{"compound": "ZnCr₂O₄ (zinc chromite)", "space_group": "No. 227", "method": "vdW-DF2", "m_spin(Cr) [μB]": 2.38}
{"compound": "BiTeI (bismuth telluride iodide)", "space_group": "No. 156", "measured": "formation enthalpy = -82.58 kJ/mol (298 K, EMF data of Aliev and Babanly 2008)", "method": "RPBE", "remark": "it relaxed far from the starting structure", "heat of formation [eV/atom]": -0.4}